Simulation summary

1. Ru3CoAl6 (P3m1): PBEsol volume 14.8 Å³/atom
2. Cs2PtC2 (P-3m1), -2.25% biaxial strain in the (10-10) plane, other dimensions held: r2SCAN mean electron effective mass 0.27 m_e
3. ordered K0.5Na0.5ZnF3 (#225), at p = 12 GPa: PBE+D3(BJ) volume 11.9 Å³/atom
4. Ca2LaTaN4 (I-4m2), at 6 GPa: PET-OMat-S (machine-learned potential) volume 14.0 Å³/atom
5. HfSiC2 (#186), uniaxial strain ∥ [11-20]: +1.5%: PBEsol volume 13.1 Å³/atom
6. anatase TiO2 (I41/amd), +1.6% biaxial strain in the (100) plane: PBE volume 11.9 Å³/atom; vs lab value: unstrained TiO2 (I41/amd): volume 12.01 Å³/atom (diffraction)
7. ZrGe2SiSe8 (#44), at p = 4 GPa: r2SCAN density of states within about 0.4 eV of the Fermi level 0.399 states/eV per atom
8. magnesium zinc oxide (Mg5ZnO6) (#12), -3% isotropic strain within the (001) plane: PBE volume 9.3 Å³/atom